Simulation summary

| Crystal | Space group | experiment | Functional | Result |
|---|---|---|---|---|
| Hg$_{6}$CdAs$_{4}$Br$_{6}$ | Pa$\bar{3}$ | - | HSE06 | computed minimum direct energy gap 2.46 eV |
| SrB$_{2}$O$_{4}$ (strontium metaborate) | P6$_{3}$/mcm | - | HSE06 | computed minimum direct energy gap 5.76 eV |
| SiO$_{2}$ (silica) | I$\bar{4}$ | SiO2 (P42/mnm): optical gap = 8.75 eV (single crystal, 290 K, optical absorption threshold) | r2SCAN | computed minimum direct energy gap 6.65 eV |
| gallium hafnium niobium oxide GaHfNbO$_{6}$ | Pna2$_{1}$ | - | HSE06 | computed minimum direct energy gap 5.29 eV; volumetric mass density 7.30 g/cm³; decomposition energy (negative if stable) 32 meV/atom |
| bismuth tantalum sulfide BiTa$_{3}$S$_{6}$ | P6$_{3}$22 | - | HSE06 | computed minimum direct energy gap 0.20 eV; volumetric mass density 7.65 g/cm³ |
| CaTa2O4 | Pbcm | - | HSE06 | computed minimum direct energy gap 2.49 eV; computed SOC-corrected band gap 2.10 eV; volumetric mass density 8.87 g/cm³; decomposition energy (negative if stable) 25 meV/atom |
| SnGe3O8 | Cmmm | - | HSE06 | computed minimum direct energy gap 3.27 eV; computed SOC-corrected band gap 3.27 eV |
| InGe$_{2}$Te | P$\bar{3}$m1 | - | HSE06 | computed minimum direct energy gap 0.52 eV; computed SOC-corrected band gap 0.41 eV |
| beryllium niobium oxide BeNb$_{2}$O$_{4}$ | P6$_{3}$/mmc | - | HSE06 | computed minimum direct energy gap 2.50 eV |
| ordered Ga$_{0.5}$Al$_{0.5}$BAs$_{2}$ | I$\bar{4}$ | - | HSE06 | computed minimum direct energy gap 1.58 eV |
| MgSn2As2S2 | R-3m | - | HSE06+D3 | computed minimum direct energy gap 1.71 eV; volumetric mass density 4.66 g/cm³; decomposition energy (negative if stable) 78 meV/atom |
| Ge$_{5}$Si | Pbam | - | HSE06 | computed minimum direct energy gap 1.21 eV |
| Gd2W3O12 | Pbcn | - | HSE06 | computed minimum direct energy gap 6.24 eV; computed SOC-corrected band gap 6.15 eV |
| MgBe$_{3}$SiN$_{4}$ | P4$_{2}$/m | - | HSE06 | computed minimum direct energy gap 5.63 eV; volumetric mass density 3.08 g/cm³; decomposition energy (negative if stable) 148 meV/atom |
| K$_{2}$Cr$_{3}$Hf$_{4}$Si$_{3}$O$_{24}$ | C2 | - | PBE0 | computed minimum direct energy gap 3.90 eV; volumetric mass density 4.09 g/cm³; decomposition energy (negative if stable) 66 meV/atom |
| cadmium manganese aluminum fluoride CdMnAlF$_{7}$ | P2$_{1}$/m | - | r2SCAN+U | computed minimum direct energy gap 3.68 eV |
| Bi2MgTe4 | R-3m | - | HSE06+D3 | computed minimum direct energy gap 0.97 eV; volumetric mass density 7.48 g/cm³; decomposition energy (negative if stable) 7 meV/atom |
| SiTe$_{2}$ (silicon ditelluride) | I$\bar{4}$3m | - | HSE06 | computed minimum direct energy gap 2.30 eV |
| cadmium iron selenide Cd$_{3}$FeSe$_{4}$ | Pmm2 | - | HSE06 | computed minimum direct energy gap 1.96 eV |
| LaAsO$_{4}$ (lanthanum arsenate) | I4$_{1}$/amd | - | HSE06 | computed minimum direct energy gap 6.13 eV |
| melanotekite (Pb$_{2}$Fe$_{2}$Si$_{2}$O$_{9}$) | - | - | r2SCAN+U | computed minimum direct energy gap 2.56 eV |
| Bi2Ti2O7 | P31 | Bi2Ti2O7 (Fd-3m): band gap = 3.0 eV; Bi2Ti2O7 (pyrochlore, Fd-3m): band gap = 2.8 eV (approximate) | r2SCANh | computed minimum direct energy gap 3.75 eV; computed SOC-corrected band gap 3.60 eV; volumetric mass density 7.32 g/cm³; decomposition energy (negative if stable) 24 meV/atom |
| Pb$_{7}$Bi$_{4}$Te$_{11}$Se$_{2}$ | P$\bar{1}$ | - | r2SCAN | computed minimum direct energy gap 1.02 eV |
| NaReN2 | P63/mmc | - | HSE06 | computed minimum direct energy gap 2.62 eV |